Experimentally, KAg2FeV2O8 (P-3) has an ordered moment of 3 μB (for Fe, 1.5 K, neutron powder diffraction). When KAg2FeV2O8 (P-3) is calculated with r²SCAN+rVV10 (remark: not the ground state), the max. atomic spin moment ms is 4.048 μB. We ran HSE06 on FeNi5W2 (I4/mmm) (remark: doubtful: it includes the strain energy of another functional's geometry) and found that its formation energy is 0.4 eV atom⁻¹. We ran r²SCAN+rVV10 on FeZrF6 (Fm-3m) and found that its density of states N(E) averaged over approximately EF ± 0.4 eV is 0.503 states/eV per atom, its electron spin polarization in an energy window around EF is -100 % and its max. atomic spin moment ms is 3.772 μB. We ran MACE-MPA-0 (machine-learned potential) on a substitutional Ag impurity at the Mg site in MgYAu₂ (P6₃/mmc) (1 in every 8 substituted) and found that its substitution energy is 0.6 eV. We ran HISS on Cu₁₄ZnSn (Amm2) and found that its density of states N(E) averaged over approximately EF ± 0.4 eV is 0.215 states/eV per atom. When the (100) surface of PuSbTe (P4/nmm) (10.7 Å film) is calculated with r2SCAN, the magnetic moment is 1.6 μ_B/atom. We ran vdW-DF-cx on a (100)-oriented surface of Fe₂Pt₂Ni₅ (C2/m) (12.0-Å-thick slab) and found that its density of states N(E) averaged over approximately EF ± 0.2 eV is 1.152 states/eV per atom, its electron spin polarization in an energy window around EF is -69.76 % and its max. atomic spin moment ms is 2.825 μB. We ran HSE06+D3 on a sheet of Hf3PtSe8 (C2/m) (2 layers) and found that its calculated direct band gap is 1.248 eV. When Si (phase not stated) is measured, the Debye temperature is 645 K (low-temperature value). We ran PET-OMat-S (machine-learned potential) on open-framework elemental silicon (Si24) and found that its θD from the mean sound velocity is 544.9 K. When a neutral Mg vacancy in CaMg₄Sn₃ (P4/mmm) (cell size N_atoms = 32) is calculated with r2SCAN, the density of states N(E) averaged over approximately EF ± 0.4 eV is 0.204 states/eV per atom. When a (100)-oriented surface of Ga₂BiSbO₈ (Cmmm) (9.7-Å-thick slab) is calculated with N12, the calculated E_gap is 0.0 eV. When the (100) surface of Zn5S2Te3 (I-4m2) (4.1 Å film) is calculated with HSE12s, the CBM depth below vacuum is 3.1 eV. When a neutral Ga vacancy (site 1 of 2) in Ga₆AlAs₇ (R3) (cell size N_atoms = 42) is calculated with HSE06 (remark: doubtful: the moment doesn't fit the electron count, so bands are partly filled on this k-mesh), the calculated largest spacing between adjacent energy levels near the Fermi level is 1.216 eV, the calculated occupied-unoccupied gap is 0.000 eV, the total spin magnetic moment of the cell is 0.500 μB and the max. atomic spin moment ms is 0.124 μB. When Mn₈Co₃NiAl₄ (P4̄3m) is calculated with r2SCAN, the magnetic moment is 1.9 μ_B/atom. We ran r2SCAN on WRhNi₆ (I4/mmm) and found that its magnetic moment is 0.3 μ_B/atom. We ran PBEsol on MgCd₇Ga (Fmm2) and found that its average distance between Ga and its 12 nearest neighbours is 3.061 Å. We ran LDA on a neutral P vacancy in UNi2P2 (I4/mmm) (25-atom cell, from the pure elements) and found that its E_f is 2.6 eV. When a neutral Cd-on-Sn antisite defect in Mg₃CdSn₂O₈ (Imm2) (cell size N_atoms = 28) is calculated with r2SCAN, the average outward breathing displacement of the defect's nearest neighbours is 0.106 Å and the largest displacement of a host atom is 0.135 Å. We ran MACE-MPA-0 (machine-learned potential) on a (100)-oriented surface of CaRhBi₂ (P4/nmm) (9.0-Å-thick slab) and found that its surface energy γ is 0.4 J m-2. When a neutral Ge vacancy in MgSc₂Ge₂ (P4/mbm) (relative to the pure elements, supercell of 30 atoms) is calculated with r2SCAN, the E_f is 2.3 eV. We ran MACE-MPA-0 (machine-learned potential) on TiRuIrAl (F4̄3m) (remark: without LO-TO splitting) and found that its highest-frequency Γ mode without LO–TO splitting is 310 1/cm. We ran HSE06 on a neutral Au vacancy (site 3 of 4) in Ba₂Au₅Ge₃ (P4̄m2) (relative to the pure elements, supercell of 30 atoms) (remark: doubtful: it includes the strain energy of another functional's geometry) and found that its E_f is 1.1 eV. We ran PBEsol on MgY₂Zn₂Cd₂ (C2/m) and found that its atomic volume is 21 Å³ per atom. When a (100)-oriented surface of Ga₆PAs₅ (C2) (6.0-Å-thick slab) is calculated with HSE12, the CBM depth below vacuum is 4.5 eV.